Calculated properties

Crystal, Symmetry, Case, Theory, Remark, Result, measured
tetragonal cadmium zinc oxide CdZn3O4, P-4m2, -, GGA-PBEsol, doubtful: two programs disagree under PBEsol, c-axis lattice thermal conductivity at room temperature 8.503 W m-1 K-1, -
monoclinic strontium aluminum sulfide SrAl4S7, C2/c, -, HSE, -, average bond length from Al to its 4 closest atoms 2.255 Å, -
tetragonal Ga2Se2Te, I41md, -, DFT-LDA, -, lowest optical-branch frequency at the BZ center (negative for an imaginary mode) 41.67 cm-1, -
β-HgCu2I4, I-42m, uniaxial [001] strain of -1.5%, GGA-PBEsol, -, strain energy per atom 0.353 meV atom⁻¹; longitudinal stress in uniaxial tension (+) or compression (−) -0.238 GPa, -
hexagonal Sc2TeSeH2, P-6m2, -, r²SCAN, -, hole effective mass (harmonic mean over directions) 0.147 m0, -
trigonal Al2GaN2P, P3m1, -, HSE, -, electronic density of states near the Fermi level (within about 0.2 eV) 0.038 states/eV per atom, -
Hf2InAlC, P4/mmm, -, GGA-PBEsol, -, formation energy per atom -0.31 eV per atom, -
tetragonal sodium rubidium sulfide NaRbS, P42/mmc, -, r2SCAN+rVV10, -, electron effective mass 0.33 m0, -
monoclinic TiGeSi, C2/m, -, HSE, -, calculated E_g 0.00 eV, -
trigonal beryllium zinc telluride BeZnTe2, P3m1, "(0001) biaxial strain, ε_∥ = -2.25%, ε_⊥ = 0", HSE, -, calculated lowest direct bandgap 2.862 eV, -
orthorhombic hafnium boride Hf3B4, Immm, -, HSE, -, calculated E_g 0.00 eV, -
tetragonal Mn-Ag compound MnAg8, I4/mmm, -, GGA-PBEsol, not the ground state, magnetic moment 0.49 Bohr magnetons per atom, -
rhombohedral Cd3Mg2S3Se2, R3m, -, GGA-PBEsol, -, elastic stiffness c13 38.84 GPa; elastic stiffness c33 89.04 GPa; elastic stiffness c44 14.34 GPa; Poisson's ratio ν_H in the Hill approximation 0.363; v_L (polycrystal) 4.280 km/s; aggregate shear-wave velocity V_S 1.982 km/s, -
orthorhombic Be4Te3Se, Amm2, "(010) biaxial strain, ε_∥ = +3%, ε_⊥ = 0", AM05, -, lowest optical-branch frequency at the BZ center (negative for an imaginary mode) 37.22 cm-1, -
orthorhombic SiS2, -, -, PET-OMAD-S+D3(BJ) (machine-learned potential), -, V/N 22.2 Å³ per atom, volume 24.65 Å³/atom (diffraction)
monoclinic BaSi4O9, C2, -, r²SCAN, doubtful, hole effective mass (harmonic mean over directions) 2.100 m0, -
rhombohedral BaB2GeO6, R-3, uniaxial [0001] strain of +1.5%, GGA-PBEsol, without LO-TO splitting, ω_max(Γ) 1221 cm-1, -
rhombohedral B4P2AsSb, R3m, -, GGA-PBEsol, doubtful: the gap is so narrow that the bands may be inverted, hole effective mass (harmonic mean over directions) 0.301 m0, -
MgPb2HgTe4, Pm, -, PET-OMat-S (machine-learned potential), without LO-TO splitting, ω_max(Γ) 232 cm-1, -
tetragonal Hf-Ti-Pd-Cu compound HfTiPdCu, P4mm, -, GGA-PBEsol, -, ρ(300 K) 18.3 μΩ cm, -
orthorhombic barium copper arsenide BaCuAs2, Cmcm, "(001) biaxial strain, ε_∥ = -1.5%, ε_⊥ = 0", DFT-LDA, -, electronic density of states near the Fermi level (within about 0.2 eV) 0.338 states/eV per atom, -
triclinic CdBeGeS3O, P1, "(010) biaxial strain, ε_∥ = +2%, ε_⊥ = 0", r²SCAN, -, calculated lowest direct bandgap 2.263 eV, -
monoclinic V2PtS4Se2, C2/m, -, BEEF-vdW, -, electronic density of states near the Fermi level (within about 0.2 eV) 0.226 states/eV per atom, -
trigonal ZrTi3C2As2, P3m1, -, PET-OMat-S (machine-learned potential), without LO-TO splitting, ω_max(Γ) 554 cm-1, -
triclinic Sb4O7, P-1, in the unit cell of Bi4O7, GGA-PBEsol, -, lowest optical-branch frequency at the BZ center (negative for an imaginary mode) 27.65 cm-1; direction-averaged optical dielectric constant 5.687; mean long-wavelength refractive index 2.385, -
glaserite-type V2LuK3O8, -, -, HSE, -, D_calc 3.816 g/cm³; avg. NN distance r_NN 1.949 Å; lattice parameter along the a axis 5.888 Å; unit cell dimension c 7.568 Å; mean distance d_avg of the 6 nearest atoms from the Lu site 2.212 Å, "a = 5.855, c = 7.578 Å (293 K, diffraction)"
hexagonal zinc selenide ZnSe, P63/mmc, -, WC, doubtful: it includes the strain energy of another functional's geometry, relative energy vs. the sphalerite-type polymorph 272.5 meV atom⁻¹, -
NaLiCa2AsP, Pmm2, 1 + 1 superlattice, r²SCAN, -, D_calc 2.376 g/cm³; avg. NN distance r_NN 2.869 Å; lattice parameter along the a axis 4.725 Å; lattice parameter b 4.762 Å; unit cell dimension c 6.709 Å; average bond length from Na to its 4 closest atoms 2.937 Å, -
monoclinic Al2Au2Se3Te, C2, under 2 GPa pressure, mTASK, -, calculated lowest direct bandgap 2.360 eV, -
cubic lanthanum yttrium phosphide La3YP4, Pm-3m, -, r²SCAN, -, V/N 26.7 Å³ per atom, -
Zr2NbCo2, Immm, -, PET-OMat-S (machine-learned potential), without LO-TO splitting, ω_max(Γ) 236 cm-1, -
PNO, P32, -, MACE-MPA-0 (machine-learned potential), -, formation energy per atom -1.23 eV per atom, "PNO (alloy, I-42d): formation enthalpy -371.7 kJ/mol (298 K, high-temperature solution calorimetry in sodium molybdate melt)"